First-principles data

WC-type NbN (P-6m2) / PBEsol / energy of formation: -1.4 eV/atom; vs experiment: NbN (hexagonal): formation enthalpy = -55.9 kcal/mol (298 K)
half-Heusler NiMnSb (F-43m) / MACE-MPA-0 (machine-learned potential) / volume: 17 Å³/atom; vs experiment: volume = 17.23 Å³/atom (diffraction)
KCl (potassium chloride), (110) slab, 11.3 Å thin film / PBE+D3(BJ)-ATM / surface energy: 0.4 J/m2; vs experiment: KCl (Fm-3m): surface energy = 0.11 J/m² (298 K)
GeSiCSn (P3m1), (11-20) slab, 5.6 Å thin film / LDA / work function: 5.2 eV
Bi2Sb2SeSTe4, 2D slab / PBE0@PBE (remark: doubtful) / electron affinity: 4.5 eV
bcc Ta, (111) slab, 13.3 Å thin film / PBEsol / density of states within about 0.2 eV of the Fermi level: 1.294 states/eV per atom
GeSi3 (Pmma), (110) slab, 4.1 Å thick hydrogen-passivated film / r2SCAN / electron affinity: 3.0 eV
Pt6CoNiGe4Si4 (Cm) / PET-OMat-S (machine-learned potential) / bulk modulus: 157 GPa